DFT results

Q: What does DFT (r2SCAN) give for Al4CoIr2 (space group P4/mmm, No. 123)?
A: The calculated density is 9.110 g/cc, the mean nearest-neighbour distance is 2.534 angstrom, the cell length a is 4.168 angstrom, the cell length c is 5.783 angstrom and the mean Ir-site bond distance (CN = 8) is 2.537 angstrom.

Task: estimate the WC result for MgSc3Rh3Zn2 (space group Amm2) (remark: doubtful: it includes the strain energy of another functional's geometry).
Answer: formation enthalpy -0.7 eV/atom

Q: What does DFT (PBEsol) give for ReAgO4 (space group I41cd, No. 110)?
A: The K0 is 29 GPa.
Experimentally, ReAgO4 (I41/a) has a bulk modulus of 31 GPa.

Task: estimate the v2-sregTM result for Cl3F (space group Cmc21, No. 36) (remark: doubtful).
Answer: mh* (harmonic average over directions) 5.688 m0

Task: estimate the evGW0@r2SCAN result for Rb2TeBr2Cl2I2 (space group C2/m, No. 12) (uniaxially strained by -3% along [010]).
Answer: theoretical Eg^dir 3.856 eV

Q: What does BEEF-vdW give for NaHTe (space group P4/nmm, No. 129) (remark: doubtful: it relaxed to a cell whose proportions differ from the given one's by over 8%)?
A: The atomic volume is 30 A^3/atom.

Q: What does PET-OMat-S (machine-learned potential) give for BiPb4Nb4Sb3 (space group I4mm, No. 107)?
A: The C44 is 46.92 GPa, the Poisson's ratio (Voigt–Reuss–Hill average) is 0.274, the vL (polycrystal) is 3.854 km s⁻¹, the polycrystalline shear wave velocity is 2.149 km s⁻¹ and the Debye temperature from elastic wave velocities is 246.6 K.

Q: What does DFT (PBEsol) give for Ir2PuSi2 (space group P4/nmm, No. 129) (uniaxially strained by +2.25% along [110]) (remark: not the ground state)?
A: The atomic volume is 17 A^3/atom.

Q: What does PBEsol+DMFT give for NiFeBaP2 (space group F222, No. 22)?
A: The largest screened d-shell local moment in the paramagnetic phase is 0.679 Bohr magnetons, the largest instantaneous d-shell magnetic moment is 1.832 Bohr magnetons and the ratio of the quasiparticle effective mass to the band mass is 1.560.

Q: What does WC give for AlCo7 (space group Fm-3m, No. 225)?
A: The DOS near EF (about ±0.2 eV) is 1.298 states/eV per atom, the spin polarization around the Fermi energy is -68.42 % and the largest on-site spin moment is 1.645 Bohr magnetons.

Task: estimate the r2SCAN+D3(BJ) result for 1T-PtS2 (space group P-3m1, No. 164).
Answer: atomic volume 19 A^3/atom
Experiment gives PtS2 (P-3m1) a volume of 18.26 Å³/atom (diffraction).

Q: What does DFT (r2SCAN) give for LiCs2NF6 (space group Fm-3m, No. 225) (external pressure of 9 GPa) (remark: doubtful)?
A: The mh* (harmonic average over directions) is 4.371 m0.

Task: estimate the DFT (r2SCAN) result for In4AlN3As2 (space group Cm).
Answer: calculated density 6.087 g/cc, mean nearest-neighbour distance 2.172 angstrom, cell length a 12.41 angstrom, cell parameter along the b axis 3.717 angstrom, cell length c 9.385 angstrom and β angle of the conventional unit cell 121.3 deg

Task: estimate the DFT-LDA result for AlMo2Co3 (space group P4/mmm, No. 123) (remark: doubtful: it includes the strain energy of another functional's geometry).
Answer: formation enthalpy -0.3 eV/atom

Q: What does DFT (PBEsol) give for Co2B (space group I4/mcm, No. 140) (ε_biax = +2.4% in the (001) plane)?
A: The strain energy per atom is 14.28 meV per atom and the average in-plane stress (tensile positive) is 10.15 GPa.

Q: What does SevenNet-l3i5 (machine-learned potential) give for AuCuY2Mg3 (space group P1, No. 1)?
A: The G_Hill is 15.57 GPa, the Hill-averaged Young's modulus is 41.86 GPa, the maximum phonon frequency at Γ (simulation cell) is 237.6 cm^-1, the ΔE relative to the Amm2 configuration is -0.618 meV per atom, the Poisson's ratio (Voigt–Reuss–Hill average) is 0.344 and the vL (polycrystal) is 3.572 km s⁻¹.